| formula | space group | case | method | remark | result | experiment |
|---|---|---|---|---|---|---|
| Zn₃AsCl₃ | Pm | - | DFT (LDA) | - | conduction-band effective mass 0.20 m_0 | - |
| CoCeGe₃ | I4mm | +1% axial strain in the [100] direction | r2SCAN+SOC | - | DOS within ~0.2 eV of EF 1.205 states/eV per atom; energy relative to the unstrained structure 0.880 meV atom⁻¹; uniaxial stress (tension positive) 1.539 GPa | - |
| Ga₄Si | I4/m | - | DFT (LDA) | - | heat of formation 0.19 eV/atom | - |
| PtRh₃Mo₄ | Fmm2 | - | DFT (PBEsol) | - | mean atomic volume 14.4 Å3/atom | - |
| TiNbC | R3m | - | SCAN | - | calculated energy band gap 0.00 eV | - |
| Mo₅Ta | C2/m | - | EAM (force field) | - | modulus of rigidity (Hill average) 113.8 GPa; Hill-averaged Young's modulus 297.1 GPa; Poisson's ratio (Hill) 0.306; longitudinal sound velocity vl (polycrystalline) 5.954 km s⁻¹; transverse wave speed cT in a polycrystalline solid 3.149 km s⁻¹; Debye characteristic temperature from elastic data 416.4 K | - |
| BiZn₄Ba₂P₃ | C222 | - | MACE-MPA-0 (machine-learned potential) | doubtful: it relaxed to a cell whose proportions differ from the given one's by over 8% | incompressibility 62 GPa | - |
| SnY₂Se | R3̄m | - | SCAN+rVV10 | - | DOS within ~0.2 eV of EF 0.364 states/eV per atom; Fermi-surface average of vF 4.583 10⁵ m/s | - |
| CoNiGe2Si2 | R-3m | - | DFT (r2SCAN) | - | heat of formation -0.23 eV/atom | - |
| NiHf₅ | P4/mmm | using the Hf₅Pd cell parameters | hybrid DFT (HSE06) | without LO-TO splitting | top zone-centre optical mode 130 cm^-1 | - |
| γ-GaSe | R3m | +2.4% axial strain in the [11̄00] direction | r2SCAN+D3(BJ) | - | mean atomic volume 24.8 Å3/atom | unstrained GaSe (P63/mmc): volume 24.24 Å³/atom (diffraction) |
| AlGaCuZr | Pmmm | - | DFT (PBEsol) | - | DOS within ~0.2 eV of EF 0.368 states/eV per atom; Fermi-surface average of vF 5.690 10⁵ m/s; modulus of rigidity (Hill average) 75.01 GPa; Hill-averaged Young's modulus 186.9 GPa; Poisson's ratio (Hill) 0.246; longitudinal sound velocity vl (polycrystalline) 5.804 km s⁻¹ | - |
| Ca₂Ba₂Sb₂O | I4/mmm | - | DFT (PBEsol) | without LO-TO splitting | top zone-centre optical mode 284 cm^-1 | - |
| Zn₄HfY₃ | P4/mmm | - | r2SCAN+SOC | - | mean atomic volume 21.2 Å3/atom | - |
| K₂Rb₂SeS | Pmn2₁ | (010) in-plane biaxial strain of -1% | DFT (r2SCAN) | - | static dielectric constant κ 7.8 | - |
| GaY₂ | I4/mmm | - | DFT (PBEsol) | - | calculated energy band gap 0.00 eV | - |
| Zn₂STe | P4̄m2 | -0.8% axial strain in the [001] direction | DFT (PBEsol) | - | energy relative to the unstrained structure 0.299 meV atom⁻¹; uniaxial stress (tension positive) -0.373 GPa | - |
| Pb₄GeSn₃ | Cmm2 | +1.2% axial strain in the [001] direction | DFT (r2SCAN) | - | softest optical mode frequency at q = 0 (negative if unstable) 13.75 cm^-1 | - |
| TcRbF₆ | Fm3̄m | +3% biaxial strain in (110), no Poisson relaxation | WC | without LO-TO splitting | top zone-centre optical mode 649 cm^-1 | - |
| VTa₂N₃ | P6̄2c | - | DFT (PBEsol) | - | incompressibility 314 GPa | - |
| ZrRuTe | F-43m | - | hybrid DFT (HSE06) | without LO-TO splitting | top zone-centre optical mode 219 cm^-1 | - |
| Ga₄Mn | Im3̄m | (111) in-plane biaxial strain of +1% | DFT (r2SCAN) | - | mean atomic volume 17.6 Å3/atom | - |
| MgSnSSe | P4̄m2 | - | DFT (PBEsol) | - | heat of formation -0.67 eV/atom | - |
| HfGe | Pnma | - | BLYP | - | DOS within ~0.2 eV of EF 0.234 states/eV per atom | - |